With GFN1-xTB (tight binding), we obtain for Ga3P2As in P-4m2 (+1.5% uniaxial strain along [100]) an average volume per atom of 23.1 Å3/atom.
Calculations on InGaSeTe in P3m1 with PET-MAD-S 1.6 (machine-learned potential) yield an average volume per atom of 31.8 Å3/atom.
Calculations on HfZrRe2Si2 in P-62m with DFT-PBE yield an average volume per atom of 16.0 Å3/atom.
With PET-MAD-S 1.6 (machine-learned potential), we obtain for Pd2TeSe in P-6m2 an average volume per atom of 24.4 Å3/atom.
Calculations on Ba2TiTaO6 in P4/mmm (at 12 GPa) with PET-OMat-S (machine-learned potential) yield an average volume per atom of 12.8 Å3/atom.
Calculations on HfTiO4 in Pc with PET-OMAD-S (machine-learned potential) yield an average volume per atom of 10.7 Å3/atom.
Calculations on SiGe in P-6m2 with DFT-PBE yield an average volume per atom of 22.1 Å3/atom.
Calculations on HfZr2S5Se in P3m1 with PBE+D3(BJ) yield an average volume per atom of 22.1 Å3/atom.
Calculations on Nb4CN3 in Cmmm with SevenNet-0 (machine-learned potential) yield an average volume per atom of 11.2 Å3/atom.
With DFT-PBEsol, we obtain for Fe5Co3PtNi in Amm2 (+2% biaxial strain in the (001) plane) an average volume per atom of 11.4 Å3/atom.
Calculations on CdZn4S5 in R3m (+1.5% uniaxial strain along [0001]) with Stillinger-Weber (force field) yield an average volume per atom of 20.8 Å3/atom.
With PET-MAD-S 1.6+D3(BJ) (machine-learned potential), we obtain for PbZrO3 in I4/mcm an average volume per atom of 14.0 Å3/atom. In experiments on PbZrO3 (Pbam), the volume is 14.25 Å³/atom (300 K, diffraction).
With DFT (LDA), we obtain for HfZrGe2O8 in I-4 an average volume per atom of 10.1 Å3/atom.
Calculations on Li2TiMoO6 in P4/mmm with DFT-PBE yield an average volume per atom of 11.5 Å3/atom.
With DFT-PBE, we obtain for Ca2WMoO8 in C2 (+1% biaxial strain in the (010) plane) an average volume per atom of 14.3 Å3/atom.
Calculations on Ga5AlP6 in P3m1 with GFN1-xTB (tight binding) yield an average volume per atom of 22.4 Å3/atom.